Calculations on UIr2Si2 (P4/nmm) with r²SCAN yield a max. atomic moment of 2.17 Bohr magnetons, a spontaneous magnetization of 0.00 T, a Fermi-level spin polarization magnitude of 0.0 % and an energy by which FM order is favored over the best competing order of -38.8 meV per magnetic atom. In experiments on it, the ordered moment is 0.1 μB (for U, neutron diffraction).
Calculations on the (Ba, S) pair in the Al15Ga21N36 host with HSE06 configuration-coordinate curves (equal parabolas), with PBE+U band edges corrected to HSE06 yield a h⁺ capture barrier of 0.344 eV.
Calculations on Heusler Ru2CrGe with PBEsol yield a ΔHf of -0.21 eV atom⁻¹.
Calculations on a (103)-oriented surface of tetragonal TaP (tantalum phosphide) (I4_1md) with r2SCAN+rVV10 yield a surface energy σ of 2.79 J/m².
Calculations on a (20-21)-oriented surface of hexagonal ScNi3Os3P4 (scandium nickel osmium phosphide) (P-6) with PET-MAD yield an energy of the CO dissociation transition state, optimised and evaluated with a machine-learned interatomic potential of -0.15 eV, an adsorption energy of intact CO from a machine-learned potential, with geometries optimized by the same potential of -2.94 eV and a MLIP energy of adjacent coadsorbed CO fragments (MLIP-relaxed structures) of -1.89 eV.
Calculations on WC/HfO2/SiO2 (t_HfO2 = 2.2 nm, t_SiO2 = 0.5 nm, 1 C + 2 N in the O plane) with Tsu-Esaki tunnelling with the PBEsol/HSE06 barrier and PBEsol band mass yield a log10 of the gate leakage current density of -4.03 A/cm².
Calculations on δ-Ni2Si with r²SCAN yield a density of 7.56 g/cm^3, a signed distance to the hull of all other phases (positive above) of -46 meV atom⁻¹, an atomization energy per atom of 5.19 eV atom⁻¹ and a density of states at the Fermi energy of 0.47 per eV per atom. In the lab, it shows a density of 7.4 g/cm³ (orthorhombic, 298 K).
With VASP (PBE), we obtain for NV⁻ in 3C-SiC at (+2, +0.6, 0)% strain a D_ZFS of 1527 MHz and a dipolar part b of the ¹³C hyperfine tensor at C1 of 22.1 MHz.
Calculations on orthorhombic intermetallic La3Rh2Cu2Zn4 (Immm) with r²SCAN yield a net magnetization of 0.00 μB per atom.
Calculations on threefold-coordinated oxygen vacancy adjacent to Sc in HfO2 at Δμ(O) = −2.8 eV with VASP (HSE06 single points, Freysoldt) (remark: Fermi level 2 eV below the conduction edge) yield an E_form of 2.46 eV.
With PBE, we obtain for the H3C-Si-CH2-Si-CH3 dimer configuration (strain ε = +0.5%) a sum of the strain and steric energies of 1.26 eV per dimer and an ionisation potential of 3.78 eV.
Calculations on rutile-type PdF2 (P4_2/mnm) with r²SCAN yield a max. atomic moment of 1.33 Bohr magnetons, a spontaneous magnetization of 0.00 T and an energy by which FM order is favored over the best competing order of -121 meV per magnetic atom.
With r2SCAN+rVV10, we obtain for orthorhombic GaAlS3 (gallium aluminum sulfide) (Cmc2_1) a ΔHf of -1.03 eV atom⁻¹.
Calculations on the (10-11) surface of SrMo2N3 (P-6m2) with r2SCAN+rVV10 (remark: perhaps lowered by a distortion) yield a surface energy σ of 1.26 J/m².
Calculations on interstitial H in PuNiSi3 (I4mm) with r²SCAN yield an E_bind (single H interstitial) of -0.75 eV, an effective volume of one added hydrogen atom of 2.8 Å³ and a total magnetic moment of the cell with one extra H atom relative to the pristine cell of 0.47 Bohr magnetons.
With r²SCAN, we obtain for orthorhombic Li2ZnCl4 (lithium zinc chloride) (Cmmm) a net magnetization of 0.00 μB per atom.
Calculations on orthorhombic TlAlO2 (thallium aluminum oxide) (Pna2_1) with r²SCAN yield a density of 7.24 g/cm^3, a signed distance to the hull of all other phases (positive above) of -11 meV atom⁻¹ and an atomization energy per atom of 5.16 eV atom⁻¹.
Calculations on Si: the Si(001) surface with 1 C, 2 Cl and 1 Si added, structure 72e4f4 with our DFT code (PBEsol) yield a ΔE vs. initial structure of -2.32 eV.
With r²SCAN, we obtain for ZrPtGe (F-43m) a theoretical smallest direct band-gap energy Eg,dir of 2.15 eV.
With r²SCAN, we obtain for monoclinic NaMgSbO4 (Pc) a ΔHf of -2.07 eV atom⁻¹.
With r²SCAN, we obtain for a (100)-oriented surface of tetragonal CuZnS2 (copper zinc sulfide) (I-42d) a surface energy σ of 0.63 J/m².
Calculations on orthorhombic MgSeO3 (Pnma) with HSE06 yield a theoretical smallest direct band-gap energy Eg,dir of 5.93 eV.
Calculations on Cu7Hg2Ga7Cl32 (P1) with HSE06 yield a theoretical electronic band gap of 1.94 eV.
Calculations on monoclinic Si17P10S3 (Pm) with r²SCAN yield a net magnetization of 0.00 μB per atom.
With r²SCAN, we obtain for YZr3AlGe3 (Pmm2) a net magnetization of 0.00 μB per atom.
Calculations on MgPtF6 (R-3) with r²SCAN yield a net magnetization of 0.00 μB per atom.
Calculations on orthorhombic ZnSO4 (Pnma) with r2SCAN+rVV10 yield an EST (hole) of 0.84 eV and a self-trapped hole level depth of 2.51 eV.
Calculations on MgCu4Sn-type LaMgNi4 with r²SCAN yield a density of 7.45 g/cm^3, a signed distance to the hull of all other phases (positive above) of -11 meV atom⁻¹, an atomization energy per atom of 4.28 eV atom⁻¹ and a density of states at the Fermi energy of 0.63 per eV per atom.
With r²SCAN, we obtain for β-BiB3O6 (P2_1/c) (non-spin-polarized) a theoretical smallest direct band-gap energy Eg,dir of 3.82 eV.
Calculations on monoclinic Rb2Zn2O3 (rubidium zinc oxide) (P2_1/c) with HSE06 yield a theoretical smallest direct band-gap energy Eg,dir of 3.10 eV.
With r²SCAN, we obtain for orthorhombic Sr2Al6O11 (strontium aluminum oxide) (Pnnm) a density of 3.79 g/cm^3, a signed distance to the hull of all other phases (positive above) of -3 meV atom⁻¹ and an atomization energy per atom of 6.30 eV atom⁻¹.
Calculations on Ta2Os (P4/nmm) with r²SCAN yield a density of 18.29 g/cm^3, an atomization energy per atom of 8.07 eV atom⁻¹ and a density of states at the Fermi energy of 0.80 per eV per atom.